Computed values

1. orthorhombic BeMgH$_4$ (Pnma): hybrid DFT (HSE06) computed band gap 5.36 eV
2. Co2Mn2Si3PN8 (P-4): DFT (r2SCAN) bulk modulus 205 GPa
3. monoclinic Sn$_2$AuNb (P2$_1$/m): DFT (r2SCAN) volume 21.9 Å³/atom
4. rhombohedral InNaS$_2$ (R$\bar{3}$m): DD-RSH-CAM with spin-orbit coupling computed band gap 3.49 eV; vs observed: band gap 2.3 eV
5. monoclinic Ta$_3$ScN$_6$ (Cm): DFT (r2SCAN) net magnetic moment 0.00 μB/atom
6. Li2CuAsS4 (I-4): DFT (r2SCAN) net magnetic moment 0.00 μB/atom
7. monoclinic NiZr$_2$Ge$_2$ (C2/m): DFT (r2SCAN) formation energy -0.84 eV/atom
8. tetragonal MoDy$_2$O$_5$ (P4/m): DFT (r2SCAN) shear modulus 69 GPa, Young's modulus 182 GPa
9. cubic SnNiMg$_2$ (F$\bar{4}$3m): r2SCAN+rVV10 formation energy -0.04 eV/atom
10. rhombohedral NaSbF$_6$ (R$\bar{3}$): DFT (r2SCAN) volume 15.1 Å³/atom; vs observed: NaSbF6 (Fm-3m): volume 17.13 Å³/atom (diffraction)
11. trigonal K$_3$NaSeSCO$_3$ (P3): HSEsol computed band gap 2.92 eV
12. rhombohedral CaBa$_4$Ge (R$\bar{3}$m): DFT (r2SCAN) formation energy -0.15 eV/atom